compound, symmetry, case, theory, remark, result, expt.
C10H6O6, C2/c, at 0.5 gigapascals, optB88-vdW, -, calculated bandgap energy 2.30 eV, -
Pt4GeSi, P4/mmm, -, SCAN, -, E_form -0.73 eV/atom, -
MgLa2SiSe6, R-3, -, SevenNet-0 (machine-learned potential), -, cell volume per atom 25.7 Å³ per atom, -
Zn4BiSe2Cl, I4/mmm, -, PBEsol, -, density of states N(E) averaged over approximately EF ± 0.2 eV 0.345 states/eV per atom, -
V7Li, I4/mmm, -, r2SCAN, -, density of states N(E) averaged over approximately EF ± 0.2 eV 1.344 states/eV per atom, -
URhAl, P-62m, -, WC, -, total magnetic moment per atom 0.59 Bohr magnetons per atom, "net moment = 0.35 μB/atom (at 2 K, by magnetometry, on a single crystal)"
zinc-blende strontium monoxide, -, -, N12, -, VRH shear modulus G 16.16 GPa; Hill Young's modulus EH 44.82 GPa; E − E_rocksalt 149.8 meV atom⁻¹; polycrystalline shear wave velocity 2.000 km s⁻¹; Debye temperature (elastic) 242.8 K, "SrO (cubic, Fm-3m): Young's modulus = 143 GPa (293 K, polycrystal average from single-crystal data); SrO (rock salt, Fm-3m): shear modulus = 58.69 GPa (single crystal, 298 K, Hill average from single-crystal constants, ultrasonic pulse), transverse speed of sound = 3.435 km/s (single crystal, 298 K, Hill average from single-crystal constants, ultrasonic pulse), Debye temperature = 446 K (calorimetric, from very high temperature heat capacity)"
Ag2Cu3PdSn2, Pm, -, r2SCAN-L, doubtful: it includes the strain energy of another functional's geometry, E_form -0.01 eV/atom, -
Cd5S4Se, I4/m, -, WC, -, calculated bandgap energy 0.00 eV, -
BaCd2P2, P-3m1, "(11-20)-plane biaxial strain: +3%, cell clamped out of plane", r2SCAN, without LO-TO splitting, ω_max(Γ) 240 cm⁻¹, "unstrained BaCd2P2 (P-3m1): highest zone-centre phonon = 262 cm⁻¹ (powder, Raman)"
cubic potassium metatantalate, -, -, LDA, -, average electron effective mass 0.37 m_e, "electron mass = 0.8 m_e (perovskite, density-of-states, Seebeck coefficient)"
HgInPTe, R3m, -, r2SCAN+D3(BJ), -, density of states N(E) averaged over approximately EF ± 0.2 eV 0.026 states/eV per atom, -
MgCuPI, Pmm2, -, LDA, -, cell volume per atom 24.8 Å³ per atom, -
Mn4Hg2SeTe5, Cm, -, MACE-MPA-0 (machine-learned potential), -, VRH shear modulus G 12.63 GPa; Hill Young's modulus EH 34.26 GPa; ν (Hill average) 0.356; polycrystalline longitudinal sound velocity 3.180 km s⁻¹; polycrystalline shear wave velocity 1.504 km s⁻¹; Debye temperature (elastic) 156.9 K, -
CSe2, P42/mnm, at 1.5 GPa, HSE06+D3, -, calculated bandgap energy 2.61 eV, -
LiFeHfZrO6, R3, -, HSE06, -, calculated bandgap energy 3.90 eV, -
MgFeSn, P4/nmm, ↑↓↑↓ spin order, r2SCAN, -, largest single-site spin moment (m_max) 2.622 μB; energy difference E − E(ferromagnetic start) 151.6 meV per Fe atom, -
V2NiAl2B2, Cmmm, -, r2SCAN, -, lattice parameter along the a axis 2.958 Å; lattice constant b 16.66 Å; lattice parameter c 3.015 Å; mass per unit volume 5.279 g cm⁻³; average nearest-neighbour interatomic distance 2.159 Å; minimum first-shell distance around V 2.221 Å, -
IrMn, P4/mmm, +1% (001) biaxial strain, PBEsol+SOC, -, total magnetic moment per atom 0.00 Bohr magnetons per atom, -
CsBrF2, P6_3/mmc, -, WC, -, E_form -1.83 eV/atom, -
rock-salt cadmium(II) telluride, -, -, rMS-RPBEl, -, density of states N(E) averaged over approximately EF ± 0.2 eV 0.465 states/eV per atom; mean Fermi speed 5.547 10⁵ m/s, -
Ta2Mo3, I4/mmm, -, PBEsol, -, lowest ω_opt(Γ) (< 0 if imaginary) 92.59 cm⁻¹, -
Fe4Co2SiGe, P-4m2, +4.5% [001]/[100] shear strain, r2SCAN, -, average nearest-neighbour interatomic distance 2.377 Å; minimum first-shell distance around Fe 2.370 Å; first-shell Fe bond distance (max.) 2.875 Å, -
MoRuCoAl, Pmmm, -, LDA, -, bulk modulus K 251 GPa, -
Al2Ti2O7, C2/c, -, PBEsol, doubtful, direction-averaged hole mass mh (harmonic mean) 2.763 m_e, -
RbCuC2, P4_2/mmc, -, AM05, -, calculated bandgap energy 1.93 eV, -
Au4Zn5, I4/mmm, -, r2SCAN, -, cell volume per atom 15.6 Å³ per atom, -
Cd2Zn2Se3Te, P3m1, -, PBEsol, -, lattice parameter along the a axis 4.186 Å; lattice parameter c 13.96 Å; mass per unit volume 5.646 g cm⁻³; average nearest-neighbour interatomic distance 2.546 Å, -
bismuth sulphide, P31c, +1.6% (0001) biaxial strain, PET-OMAD-S (machine-learned potential), -, cell volume per atom 25.6 Å³ per atom, unstrained Bi2S3 (Pnma): volume = 25.11 Å³/atom (diffraction)
C4H12I4N2, P-1, at 9 GPa, rVV10, -, direction-averaged hole mass mh (harmonic mean) 1.224 m_e, -
Ir6InAl, P4/mmm, -, SG4, -, density of states N(E) averaged over approximately EF ± 0.2 eV 1.032 states/eV per atom, -
copper silicofluoride, R-3, -, r2SCAN, -, total magnetic moment per atom 0.12 Bohr magnetons per atom, -